At the DFT-PBEsol level, CrVNbN$_{3}$ (chromium vanadium niobium nitride) in I4mm, tetragonal (using the CrTiNbN$_{3}$ cell parameters) (remark: doubtful) shows a density of states within about 0.2 eV of the Fermi energy of 0.645 states/eV per atom, a degree of spin polarisation around E$_{F}$ of -15.35 %, a max. atomic spin moment m$_{s}$ of 2.199 μ_B, a magnetocrystalline anisotropy energy (positive for an easy axis) of 0.002 meV per atom, a magnetocrystalline anisotropy energy density (positive for an easy axis) of 0.038 MJ/m³ and a m$_{L}$ (most magnetic element) of -0.035 μ_B.

According to DFT-PBEsol, the Ta-Mo-Co-Cu compound Ta$_{3}$MoCo$_{2}$Cu$_{2}$ in P4mm, tetragonal has a heat of formation of 0.05 eV atom⁻¹.

At the CHGNet 0.3.0 (machine-learned potential) level, VPt7 in Fm-3m (at 8 GPa) shows a V/N of 14.9 A^3/atom.

According to PBEsol+D3, CsBe4As3 in P4/mmm (-3% uniaxial strain along [001]) has a direction-averaged hole mass m$_{h}$ (harmonic mean) of 0.231 m₀, an elastic strain energy of 3.618 meV per atom and an axial stress under uniaxial loading (tensile positive) of -2.123 GPa.

According to DFT (LDA), Hf2PdSi2 in C2/m has a density of states within about 0.2 eV of the Fermi energy of 0.405 states/eV per atom.

According to DD-RSH-CAM, BaHfN$_{2}$O$_{8}$ in P$\bar{3}$m1, trigonal has a calculated electronic band gap of 7.12 eV.

According to WC, the Mn-Pt compound MnPt$_{10}$ in C2/m, monoclinic (remark: doubtful: it includes the strain energy of another functional's geometry) has a heat of formation of -0.13 eV atom⁻¹.

At the hybrid DFT (HSE06) level, chalcopyrite CuAlS2 in I-42d (-0.5% biaxial strain in the (001) plane) shows a V/N of 18.5 A^3/atom. When unstrained CuAlS2 (I-42d) is measured, the volume is 18.38 Å³/atom (diffraction).

According to r²SCANh, trirutile O$_{6}$Ta$_{2}$V (under biaxial strain of +2% in the (100) plane) (remark: not the ground state) has a max. atomic spin moment m$_{s}$ of 2.541 μ_B.

At the DFT-PBEsol level, ZrVN$_{2}$ (zirconium vanadium nitride) in P3m1, trigonal (under biaxial strain of +2% in the (0001) plane) shows a calculated electronic band gap of 0.00 eV.

According to DFT (r2SCAN), ScWMo4 in C2/m (+2% uniaxial strain along [001], other dimensions held) has a mean distance to the closest neighbouring atom of 2.729 Å, a min. W–1NN distance of 2.792 Å and a distance from tungsten to the furthest atom in its first coordination sphere of 2.795 Å.

According to hybrid DFT (HSE06), MgZr$_{3}$C$_{2}$ (magnesium zirconium carbide) in P6$_{3}$/mmc, hexagonal (remark: doubtful: it includes the strain energy of another functional's geometry) has a heat of formation of -0.75 eV atom⁻¹.

According to SCAN, TiW4Si3C8 in P3m1 has a density of states within about 0.4 eV of the Fermi energy of 0.411 states/eV per atom.

At the MACE-MPA-0 (machine-learned potential) level, Ba4CoAu in C2/m shows a lowest zone-centre optic mode frequency (negative when imaginary) of 33.67 1/cm.

According to DFT (LDA), the V-Pb compound V$_{5}$Pb in Cmmm, orthorhombic has a V/N of 14.0 A^3/atom.

At the DFT-PBEsol level, S$_{3}$SeZn$_{4}$ in P3m1, trigonal shows a heat of formation of -0.77 eV atom⁻¹.

According to hybrid DFT (HSE06), Ti3Al in Pm-3n has a Voigt–Reuss–Hill shear modulus of 51.76 GPa, a Hill-averaged Young's modulus of 135.5 GPa, a single-crystal elastic constant C11 of 180.9 GPa, a single-crystal elastic constant C12 of 86.49 GPa, a single-crystal elastic constant C44 of 55.06 GPa and a Hill-averaged Poisson ratio of 0.309. When Ti3Al (P63/mmc) is measured, the shear modulus is 59 GPa, the Young's modulus is 145 GPa (polycrystal, 298 K, stoichiometric binary) and the Poisson's ratio is 0.31 (polycrystal, 298 K).

At the PBEsol+SOC level, MnPt4Co5 in P4/m shows a net magnetic moment μ of 1.26 μ_B/atom.

According to DFT (r2SCAN), Mg$_{2}$Pb$_{5}$Se$_{2}$Te$_{5}$ in R3m, rhombohedral (under biaxial strain of +1.5% in the (0001) plane) has a calculated smallest direct gap of 0.869 eV.

According to GW (G0W0@PBE), RbCl (rubidium chloride) in Fm$\bar{3}$m, cubic (using the KCl cell parameters) has a calculated electronic band gap of 8.23 eV. Experimentally, unstrained RbCl (Fm-3m) has a band gap of 8.3 eV.

At the HISS level, the Au-Cu-In compound AuCuIn$_{2}$ in P$\bar{6}$m2, hexagonal shows a calculated electronic band gap of 0.00 eV.

According to DFT-PBEsol, GeMg$_{2}$N$_{4}$Zr in P2/m, monoclinic has a heat of formation of -0.90 eV atom⁻¹.

At the PET-OMat-S+D3(BJ) (machine-learned potential) level, Al$_{3}$Ga$_{3}$N$_{2}$P$_{4}$ in P3m1, trigonal (under biaxial strain of -1.2% in the (11$\bar{2}$0) plane) shows a V/N of 16.5 A^3/atom.

At the DFT (r2SCAN) level, Al$_{5}$As$_{2}$Sb$_{3}$ in R$\bar{3}$m, rhombohedral (ε = +2% along [0001], all other strain components zero) shows a mean distance to the closest neighbouring atom of 2.738 Å, a min. Al–1NN distance of 2.654 Å and a distance from aluminum to the furthest atom in its first coordination sphere of 2.930 Å.